First-principles data

Within HSE06@PBE, TaNbO5 (#11) ([010]–[100] shear strain: +3.38%) is found to have a calculated direct band gap of 4.781 eV.

Experiment gives Lu2CdS4 (Fd-3m) a band gap of 2.5 eV (powder, 300 K, optical). Within optB88-vdW, Lu2CdS4 (Fd-3m) is found to have a calculated direct band gap of 1.105 eV.

Ga3AlSb4 (#156) was studied in DFT-r2SCAN, where its calculated direct band gap equals 0.427 eV.

TiSiC2 (#186) (at the lattice parameters of HfSiC2) was studied in HSEsol, where its calculated direct band gap equals 1.851 eV.

LiBiHf2O6 (#121) (under an applied pressure of 16 GPa) was studied in DFT-PBE, where its calculated direct band gap equals 2.337 eV.

Cd2MgS2Se (Imm2) was studied in LDA (VWN), where its calculated direct band gap equals 1.341 eV.

Ca2SbPO6 (Fm-3m) was studied in HSE06@PBE, where its calculated direct band gap equals 4.127 eV.

Within HSE06@PBE, alpha-CsPbI3 (under an applied pressure of 3 GPa) is found to have a calculated direct band gap of 1.255 eV.

Within GW (G₀W₀@PBEsol), GaB2N3 (#44) (-1.6% biaxial strain parallel to (001)) is found to have a calculated direct band gap of 4.652 eV.

Within DFT-PBEsol, Mg2SSe (#166) (+1.2% biaxial strain parallel to (11-20)) is found to have a calculated direct band gap of 2.491 eV.

When GaN (F-43m) is measured, the band gap is 3.28 eV (zincblende, 0 K). Within DFT-HSE06, zinc-blende GaN (#216) is found to have a calculated direct band gap of 2.856 eV.

α-cristobalite-like CO2 (-1.2% biaxial strain parallel to (001)) was studied in HSE06@PBE, where its calculated direct band gap equals 9.219 eV.

Experiment gives unstrained FeSi (cubic FeSi (B20), P213) a smallest direct gap of 0.07 eV (single crystal, 7 K, spectroscopic ellipsometry). Within HSEsol, ε-FeSi (uniaxial strain ε = -3% along [001]) (remark: doubtful: the step to a band edge, which was taken from another method's bands, may not hold here) is found to have a calculated direct band gap of 1.266 eV.

GaAlAs2 (#26) was studied in DFT-PBE, where its calculated direct band gap equals 1.166 eV.

In experiments on YTaO4 (C2/c), the band gap is 5.0 eV (transmittance). YTaO4 (Cmmm) was studied in HSEsol, where its calculated direct band gap equals 4.191 eV.

In2Ga5N7 (I-4m2) (+1.6% biaxial strain in the (001) plane) was studied in DFT (LDA), where its calculated direct band gap equals 0.879 eV.

Within GW (G₀W₀@PBE), TiSiO4 (#65) (uniaxial strain ε = +4.5% along [001]) is found to have a calculated direct band gap of 2.854 eV.

Within DFT-PBEsol, MgCdGa4O8 (#216) (-2% biaxial strain parallel to (001)) is found to have a calculated direct band gap of 2.101 eV.

Experimentally, unstrained SiO2 (P42/mnm) has an optical gap of 8.75 eV (single crystal, 290 K, optical absorption threshold). SiO2 (P6222) (-3% biaxial strain in the (0001) plane) was studied in PBE0@PBE, where its calculated direct band gap equals 8.250 eV.

Within DFT-HSE06, PbMgSe2 (#166) is found to have a calculated direct band gap of 1.494 eV.

In experiments on Zn2NCl (Pna21), the band gap is 3.21 eV. Within DFT-HSE06, Zn2NCl (P3m1) is found to have a calculated direct band gap of 1.126 eV.

Within rev-vdW-DF2, In2Ga2SSe3 (P3m1) is found to have a calculated direct band gap of 0.492 eV.

SnSi2Ge3 (#156) was studied in r2SCAN+rVV10 (remark: doubtful: the gap is so narrow that the bands may be crossed or inverted), where its calculated direct band gap equals 0.154 eV.

ScBN2 (R3m) was studied in GW (G₀W₀@PBE), where its calculated direct band gap equals 3.662 eV.

Within DFT-HSE06, LiBaTiNbO6 (F-43m) is found to have a calculated direct band gap of 3.050 eV.

CdZnGa4O8 (#216) was studied in HSE06@PBE, where its calculated direct band gap equals 3.333 eV.

SnCO4 (I-4) (+2.4% biaxial strain in the (001) plane, other dimensions held) was studied in PBE0@PBE, where its calculated direct band gap equals 5.612 eV.

Experimentally, Na0.5Bi0.5TiO3 (alloy, R3c) has an optical gap of 3.03 eV (ceramic, direct-gap Tauc plot, UV-visible Tauc plot). NaBiTi2O6 (#99) was studied in DFT-HSE06, where its calculated direct band gap equals 4.086 eV.

In experiments on MgSiO3 (enstatite, Pbca), the band gap is 8.8 eV (300 K, normal-incidence specular reflectance). Within HSE06@PBE, MgSiO3 (#44) (starting from the monoclinic Cm structure) is found to have a calculated direct band gap of 6.558 eV.

Within HSE06@PBE, MgZn2Te3 (#115) ([100]–[001] shear strain: +4.5%) is found to have a calculated direct band gap of 2.267 eV.

Within DFT-PBE, SrCaZr2O6 (#65) is found to have a calculated direct band gap of 3.364 eV.

RbAgAu6S4 (#8) (at the lattice parameters of RbKAu6S4) was studied in HSE06@PBE, where its calculated direct band gap equals 1.555 eV.